MgO (space group Fm-3m) by optB88-vdW => volume 9.7 Å³ per atom; vs experiment: volume 9.35 Å³/atom (300 K, diffraction)
Ni3SO6 (space group R3) by HSEsol (remark: not the ground state) => calculated band gap 3.38 eV
SiSI2 (space group C2/m), cell parameters taken from SiSeI2 by rev-vdW-DF2 => calculated band gap 0.00 eV
In3ScO6 (space group R3), cell parameters taken from In3GaO6 by DFT-LDA => calculated smallest direct gap 2.260 eV
TlV2CrF11 (space group C2/m) by PBE+U => largest spin moment on one atom 2.900 μB
HfO2 (space group P3221) by DFT (PBEsol) => lowest optical phonon at the zone centre (negative if imaginary) 24.87 cm⁻¹, mean electronic relative permittivity 2.685, long-wavelength refractive index (mean over directions) 1.639, birefringence (extraordinary less ordinary index) 0.021; vs experiment: HfO2 (phase not stated): electronic permittivity 4 (refractive index squared), refractive index 1.95 (infrared)
ordered Si0.5Ge0.5 (space group P63/mmc) by r2SCAN meta-GGA => volume 17.8 Å³ per atom
CdZn2STe2 (space group Cm) by DFT (PBEsol) (remark: without LO-TO splitting) => highest zone-center phonon 295 cm⁻¹